How well do first-principles methods describe C6H6N2O5 (P21/c)?

Volume. Experiment gives 10.14 Å³/atom (150 K, diffraction). Calculations give 9.854 Å³/atom with rVV10, 9.584 Å³/atom with CHGNet 0.3.0+D3(BJ) (machine-learned potential), 10.03 Å³/atom with HSE06+D3, 9.749 Å³/atom with r2SCAN+D3(BJ) and 9.58 Å³/atom with r2SCAN+rVV10.